With SCAN, we obtain for the (010) surface of TiSiO4 (space group Cmmm) (15.6 Å film) a calculated E_g^dir of 1.257 eV.
Calculations on the Na4SSe(101) surface (space group P4/mmm, No. 123) (film 3.8 angstroms in thickness) with PBE+D3(BJ) yield a calculated E_g^dir of 2.192 eV.
Calculations on InGa2P3 (space group Imm2, No. 44) with HSE06@PBE yield a calculated E_g^dir of 2.108 eV.
With r2SCAN+D3(BJ), we obtain for the LiBeAs(100) surface (space group P4/nmm, No. 129) (film 5.6 angstroms in thickness) a calculated E_g^dir of 1.027 eV.
As measured, In3PAs2 (alloy, F-43m) has a band gap of 0.7 eV (0 K, transmission edge and photoluminescence). Calculations on In3PAs2 (space group I-4m2, No. 119) with HSE06 yield a calculated E_g^dir of 0.686 eV.
Calculations on AlInO3 (space group R3c, No. 161) with PBE+D3(BJ) yield a calculated E_g^dir of 2.254 eV.
As measured, bulk RbH (Fm-3m) has an optical gap of 4.91 eV (at an unstated temperature, by optical transmission). With HSE06@PBE, we obtain for the rock salt rubidium hydride(110) surface (space group Fm-3m, No. 225) (film 12.6 angstroms in thickness) a calculated E_g^dir of 3.547 eV.
Calculations on trisodium vanadate (space group I-42m, No. 121) with HSE06 yield a calculated E_g^dir of 5.756 eV.
Calculations on SnSeS (space group Imma, No. 74) with revPBE+D3(BJ) yield a calculated E_g^dir of 0.495 eV.
With PBE+D3(BJ), we obtain for a 2D sheet of In2SeS (space group P2_1/m, No. 11) (1-layer) a calculated E_g^dir of 1.906 eV.
Measurements on FeAsS (P21/c) find a band gap of 0.78 eV. Calculations on arsenopyrite iron sulfarsenide with HSE06 yield a calculated E_g^dir of 1.757 eV.
With GGA-PBEsol, we obtain for the InAlAsP(11-20) surface (space group P3m1, No. 156) (film 6.2 angstroms in thickness) a calculated E_g^dir of 1.385 eV.
As measured, bulk Ga2O3 (β, C2/m) has a smallest direct gap of 4.9 eV (ARPES). With HSE06@PBE, we obtain for the gallia(11-20) surface (space group R-3, No. 148) (film 10.2 angstroms in thickness) a calculated E_g^dir of 3.648 eV.
With HSE06@PBE, we obtain for the CdHg2ZnS4(010) surface (space group Cm, No. 8) (film 6.2 angstroms in thickness) a calculated E_g^dir of 2.221 eV.
Experimentally, HfNCl (R-3m) has a smallest direct gap of 4.0 eV (powder, optical spectroscopy). With HSE03, we obtain for HfNCl (space group Pmmn) a calculated E_g^dir of 3.031 eV.
With HSE06@PBE, we obtain for SnSiC2 (space group P3m1, No. 156) a calculated E_g^dir of 2.829 eV.
With HSEsol, we obtain for the ScAlN2(110) surface (space group P4/mmm, No. 123) (film 4.3 angstroms in thickness) a calculated E_g^dir of 2.081 eV.
With HSE06@PBE, we obtain for Mo2Te3S (space group Cm) a calculated E_g^dir of 1.368 eV.
In experiments on bulk Nb2O5 (orthorhombic T-phase, Pbam), the band gap is 3.42 eV (powder, UV-vis spectroscopy). Calculations on the R-niobia(100) surface (space group C2/m, No. 12) (film 6.5 angstroms in thickness) with HSE06@PBE yield a calculated E_g^dir of 4.870 eV.
As measured, bulk ZnS (zincblende, F-43m) has a band gap of 3.66 eV (300 K, direct). With GGA-PBE, we obtain for the zinc blende ZnS(110) surface (film 11.4 angstroms in thickness) a calculated E_g^dir of 2.444 eV.
Calculations on the Ge2STe(010) surface (space group Cm, No. 8) (film 9.9 angstroms in thickness) with GGA-PBEsol yield a calculated E_g^dir of 0.658 eV.
With r²SCAN, we obtain for the hafnium orthosilicate(110) surface (space group I4_1/amd, No. 141) (film 9.4 angstroms in thickness) a calculated E_g^dir of 5.072 eV.
Measurements on GaTe (P63/mmc) find a smallest direct gap of 1.45 eV (film, optical transmission). With PBE+D3(BJ), we obtain for a 2D sheet of gallium(II) telluride (space group R3m, No. 160) (1-layer) a calculated E_g^dir of 1.956 eV.
In the lab, WMoS2Se2 (alloy, P63/mmc) shows an optical gap of 1.74 eV (nanostructure, UV-Vis absorbance). With HSE06@PBE, we obtain for a 2D sheet of WMoS2Se2 (space group Cm, No. 8) (1-layer) a calculated E_g^dir of 2.052 eV.